Calculated properties

hexagonal lithium tin silicide Li<sub>2</sub>SnSi (P6<sub>3</sub>/mmc) (pressurized to 2 GPa) was studied in PW91, where its DOS near E<sub>F</sub> (about ±0.2 eV) equals 0.349 states/eV per atom.

monoclinic indium sulfide InS (C2/m) (biaxial ε<sub>∥</sub> = +1%, (001) plane) was studied in r²SCAN0, where its theoretical lowest direct band-gap energy E<sub>dir</sub> equals 2.831 eV. As measured, unstrained InS (β, orthorhombic) has a smallest direct gap of 2.58 eV.

tetragonal Cs<sub>2</sub>ClBr (P4/mmm) (biaxial ε<sub>∥</sub> = +3.6%, (001) plane) was studied in LDA (remark: without LO-TO splitting), where its highest Γ-point phonon frequency equals 127 cm-1.

Within PBE, Fe2GaO4 (Imma) (+1.2% biaxial strain in the (001) plane) is found to have a maximum distance from O to its first-shell neighbors of 2.087 Å and a lattice strain Δd/d<sub>0</sub> of the (001) planes of -1.403 %.

Within PBE, monoclinic tantalum vanadium sulfide TaVS<sub>5</sub> (Pm) is found to have a volume of 22.3 Å³/atom.

Within LDA, cubic LaCoO<sub>3</sub> (Pm-3m) (pressurized to 10 GPa) (remark: doubtful: the result may owe much to the strain of another method's geometry) is found to have a net spin moment of 0.19 μ_B/atom. As measured, LaCoO3 (phase not stated) has a saturation moment per atom of 0.12 μB (10 K, tensile-strained epitaxial film on LSAT(110), magnetization curve).

Within PBE, hexagonal Ba<sub>3</sub>PBi (P-6m2) is found to have a unit-cell edge length a of 5.374 Å, a cell length c of 9.957 Å, a density of 4.346 g/cm³ and a mean nearest-neighbor separation of 3.218 Å.

MoReS2Te2 (P3m1) (-1.5% biaxial strain in the (0001) plane) was studied in PBE+D3(BJ), where its lattice strain Δd/d<sub>0</sub> of the (0001) planes equals 1.021 %.

rhombohedral TiBiFe₂O₆ (R3, no. 146) was studied in PBEsol (remark: not the ground state), where its volume equals 11.5 Å³/atom.

cubic vanadium cobalt silicide VCoSi (F-43m) (+3% axial strain along [001] at fixed cross-section) was studied in PBE (remark: without LO-TO splitting), where its highest Γ-point phonon frequency equals 346 cm-1.

Within r²SCAN, cubic Cu<sub>3</sub>In intermetallic (Pm-3m) (at the lattice parameters of Ag<sub>3</sub>In) is found to have a DOS near E<sub>F</sub> (about ±0.2 eV) of 0.335 states/eV per atom and a mean magnitude of the group velocity on the Fermi surface of 11.26 10⁵ m/s.

Within MACE-MPA-0 (machine-learned potential), cubic Cs<sub>3</sub>Sr intermetallic (Pm-3m) is found to have a formation energy from the elements of 0.14 eV atom⁻¹.

Within PBEsol, MgIn3 (Pm-3m) is found to have a unit-cell edge length a of 4.571 Å, a density of 6.410 g/cm³ and a mean nearest-neighbor separation of 3.232 Å. When it is measured, a = 4.6 Å (L1_2 (AuCu3 type)).

Within PBEsol, zinc-blende CdSe (F-43m) is found to have a volume of 28.2 Å³/atom. In the lab, CdSe (P63mc) shows a volume of 28.05 Å³/atom (diffraction).

Within PBE, tetragonal sodium platinum hydride Na<sub>2</sub>PtH<sub>4</sub> (I4/mmm) (biaxial ε<sub>∥</sub> = -3%, (100) plane) is found to have an average electron effective mass of 0.52 m_e.

Within PBEsol, rhombohedral Ge<sub>4</sub>Si<sub>3</sub> (R3m) (biaxial ε<sub>∥</sub> = -1.2%, (0001) plane) (remark: doubtful: the gap is so narrow that the bands may be inverted) is found to have a reciprocal of the direction-averaged inverse hole effective mass of 0.130 m_e.